Benchmark for BaEu2ZnO5 (Pnma)

Volume. In the lab it is 14.48 Å³/atom (diffraction). Calculations give 14.41 Å³/atom with HSE06, 14.37 Å³/atom with r2SCAN+D4, 14.14 Å³/atom with GGA-PBEsol, 14.41 Å³/atom with PBE0, 14.29 Å³/atom with r2SCAN+rVV10, 14.84 Å³/atom with GGA-PBE, 13.99 Å³/atom with HSEsol, 13.66 Å³/atom with LDA, 14.37 Å³/atom with r2SCANh, 14.47 Å³/atom with r²SCAN, 15.47 Å³/atom with BLYP, 14.32 Å³/atom with r2SCAN+D3, 14.27 Å³/atom with r2SCAN0 and 14.92 Å³/atom with B3LYP.